Calculated properties

Crystal & Symmetry & System & Functional & Remark & Result & experimental value \\
\hline
MgZr$_6$Sn & P-6m2 & - & HSE06 & - & density of states N(E) averaged over approximately E$_F$ ± 0.2 eV 0.475 states/eV per atom & - \\
Sc2Pt3Zn & P-3m1 & - & rev-vdW-DF2 & - & density of states N(E) averaged over approximately E$_F$ ± 0.2 eV 0.523 states/eV per atom & - \\
CoNiAg$_4$ & P4/mmm & on the lattice of CoNiCu4 & PBEsol & - & density of states N(E) averaged over approximately E$_F$ ± 0.2 eV 0.622 states/eV per atom; spin polarisation near the Fermi level -46.31 %; maximum atom-resolved spin moment 1.351 Bohr magnetons & - \\
VW$_2$B$_2$ & P4/mbm & - & r2SCAN-L & - & density of states N(E) averaged over approximately E$_F$ ± 0.2 eV 0.454 states/eV per atom & - \\
AgAl & I4$_1$/amd & - & r2SCAN & - & density of states N(E) averaged over approximately E$_F$ ± 0.2 eV 0.353 states/eV per atom; free-carrier plasma energy averaged over all directions 8.096 eV; intraband plasma energy for polarisation parallel to the basal plane 8.316 eV; unscreened plasma frequency along c 7.636 eV; mean ρ$_0$ × λ over crystal directions 8.624 10⁻¹⁶ Ω m²; (ρλ)_ab 8.330 10⁻¹⁶ Ω m² & - \\
fcc Ir & - & +1.6% uniaxial strain along [110], other dimensions held & r2SCAN+rVV10 & - & density of states N(E) averaged over approximately E$_F$ ± 0.2 eV 0.911 states/eV per atom; average electron speed at the Fermi level 7.882 10⁵ m/s; free-carrier plasma energy averaged over all directions 10.59 eV; mean ρ$_0$ × λ over crystal directions 3.756 10⁻¹⁶ Ω m²; strain energy per atom 7.744 meV per atom; σ (uniaxial, tension positive) 10.82 GPa & Ir (Fm-3m): product of resistivity and mean free path = 3.8 10⁻¹⁶ Ω m² (film, 295 K, by Fuchs' model, Fuchs-Sondheimer fit of resistivity against thickness) \\
V$_2$Ru$_3$Zn & P4/mmm & - & HSE06 & doubtful: the k-mesh, or the interpolation on it, may be too coarse & density of states N(E) averaged over approximately E$_F$ ± 0.2 eV 0.379 states/eV per atom & - \\
MgIr$_2$ & Fd-3m & - & LDA & - & density of states N(E) averaged over approximately E$_F$ ± 0.2 eV 0.931 states/eV per atom & - \\
RhCuAl & P-3m1 & - & HSE12 & - & density of states N(E) averaged over approximately E$_F$ ± 0.2 eV 0.386 states/eV per atom & - \\
CaIr$_2$O$_6$ & P-31m & - & vdW-DF2 & - & density of states N(E) averaged over approximately E$_F$ ± 0.2 eV 0.828 states/eV per atom; spin polarisation near the Fermi level 61.78 %; maximum atom-resolved spin moment 0.554 Bohr magnetons & - \\
fcc Cu & - & +2% uniaxial strain along [001], other dimensions held & r2SCAN+D3(BJ)-ATM & - & density of states N(E) averaged over approximately E$_F$ ± 0.2 eV 0.286 states/eV per atom; average electron speed at the Fermi level 11.38 10⁵ m/s; free-carrier plasma energy averaged over all directions 9.237 eV; intraband plasma energy for polarisation parallel to the basal plane 9.235 eV; unscreened plasma frequency along c 9.241 eV; mean ρ$_0$ × λ over crystal directions 6.603 10⁻¹⁶ Ω m² & unstrained Cu (Fm-3m): plasma energy = 9.3 eV (optical constants), plasma energy = 8.8 eV (by fitting optical data) \\
W$_2$C & I4/mcm & - & PBEsol & - & density of states N(E) averaged over approximately E$_F$ ± 0.2 eV 0.552 states/eV per atom & - \\
cubic TaC & - & +1.5% uniaxial strain along [111] & LDA & - & density of states N(E) averaged over approximately E$_F$ ± 0.2 eV 0.308 states/eV per atom; average electron speed at the Fermi level 9.542 10⁵ m/s; strain energy per atom 3.277 meV per atom; σ (uniaxial, tension positive) 6.707 GPa & - \\
CaZr$_2$Pd$_2$ & I4/mmm & - & rev-vdW-DF2 & - & density of states N(E) averaged over approximately E$_F$ ± 0.2 eV 0.641 states/eV per atom & - \\
TiW$_2$Pt$_2$Al$_3$ & P4mm & - & PBEsol & - & density of states N(E) averaged over approximately E$_F$ ± 0.2 eV 0.502 states/eV per atom; G$_H$ 63.52 GPa; Hill-averaged Young's modulus 171.8 GPa; elastic stiffness c11 217.1 GPa; elastic stiffness c12 177.8 GPa; elastic stiffness c13 158.1 GPa & - \\
YPdGe$_2$ & R-3m & - & WC & - & density of states N(E) averaged over approximately E$_F$ ± 0.2 eV 0.369 states/eV per atom; average electron speed at the Fermi level 5.715 10⁵ m/s & - \\
HfZr$_3$Pt$_2$ & P4mm & - & optB88-vdW & - & density of states N(E) averaged over approximately E$_F$ ± 0.2 eV 0.557 states/eV per atom & - \\
CuPt4 & I4/m & - & LDA & - & density of states N(E) averaged over approximately E$_F$ ± 0.2 eV 1.289 states/eV per atom & - \\
TaPt$_5$ & C2/m & - & vdW-DF3-opt2 & - & density of states N(E) averaged over approximately E$_F$ ± 0.2 eV 0.661 states/eV per atom & - \\
CoPtSi$_4$ & P4/mmm & at 9 GPa & PBEsol & - & density of states N(E) averaged over approximately E$_F$ ± 0.2 eV 0.203 states/eV per atom; free-carrier plasma energy averaged over all directions 5.160 eV; intraband plasma energy for polarisation parallel to the basal plane 5.352 eV; unscreened plasma frequency along c 4.754 eV; mean ρ$_0$ × λ over crystal directions 15.87 10⁻¹⁶ Ω m²; (ρλ)_ab 15.30 10⁻¹⁶ Ω m² & - \\
BaCoPtP2 & I-4m2 & on the lattice of BaCoNiP2 & PBEsol+SOC & - & density of states N(E) averaged over approximately E$_F$ ± 0.2 eV 0.674 states/eV per atom; maximum atom-resolved spin moment 0.606 Bohr magnetons; maximum absolute local orbital moment 0.013 Bohr magnetons & - \\
HfZn$_3$ & P6$_3$/mmc & - & MS2 & - & density of states N(E) averaged over approximately E$_F$ ± 0.2 eV 0.410 states/eV per atom & - \\
VNi$_2$Ag & P4/mmm & - & PBEsol & - & density of states N(E) averaged over approximately E$_F$ ± 0.2 eV 0.962 states/eV per atom; average electron speed at the Fermi level 2.948 10⁵ m/s; G$_H$ 60.32 GPa; Hill-averaged Young's modulus 163.1 GPa; elastic stiffness c11 282.8 GPa; elastic stiffness c12 110.8 GPa & - \\
α-TiCr$_2$ & - & +1.5% biaxial strain in the (001) plane & OFR2 & - & density of states N(E) averaged over approximately E$_F$ ± 0.2 eV 0.534 states/eV per atom; strain energy per atom 4.832 meV per atom; average of the two in-plane principal stresses (tension taken as positive) 4.064 GPa & - \\
Hf$_2$ZrS$_3$Te$_3$ & P3m1 & - & r2SCAN+rVV10 & - & density of states N(E) averaged over approximately E$_F$ ± 0.2 eV 0.217 states/eV per atom & - \\
NbTiMn$_4$ & F-43m & on the lattice of HfTiMn4 & LDA & - & density of states N(E) averaged over approximately E$_F$ ± 0.2 eV 1.803 states/eV per atom; maximum atom-resolved spin moment 0.000 Bohr magnetons & - \\
Co$_3$PdMn$_4$ & Im-3m & on the lattice of Co3NiMn4 & HSE06 & - & density of states N(E) averaged over approximately E$_F$ ± 0.2 eV 0.690 states/eV per atom; spin polarisation near the Fermi level -66.42 %; maximum atom-resolved spin moment 3.892 Bohr magnetons & - \\
BePbGe$_2$P$_4$ & I-4 & - & MS0 & - & density of states N(E) averaged over approximately E$_F$ ± 0.2 eV 0.446 states/eV per atom & - \\
Cr$_2$Pt$_3$ & I4/mmm & - & PBEsol+SOC & - & density of states N(E) averaged over approximately E$_F$ ± 0.2 eV 0.996 states/eV per atom; maximum atom-resolved spin moment 0.344 Bohr magnetons; maximum absolute local orbital moment 0.006 Bohr magnetons & - \\
HfTi$_3$C$_2$As$_2$ & P3m1 & - & OFR2 & - & density of states N(E) averaged over approximately E$_F$ ± 0.2 eV 0.659 states/eV per atom & - \\
IrCuZn4 & P4/mmm & - & BLYP & - & density of states N(E) averaged over approximately E$_F$ ± 0.2 eV 0.333 states/eV per atom & - \\
IrNi & Pmmn & - & r2SCAN+rVV10 & - & density of states N(E) averaged over approximately E$_F$ ± 0.2 eV 1.113 states/eV per atom; average electron speed at the Fermi level 3.046 10⁵ m/s; free-carrier plasma energy averaged over all directions 5.577 eV; mean ρ$_0$ × λ over crystal directions 6.843 10⁻¹⁶ Ω m² & - \\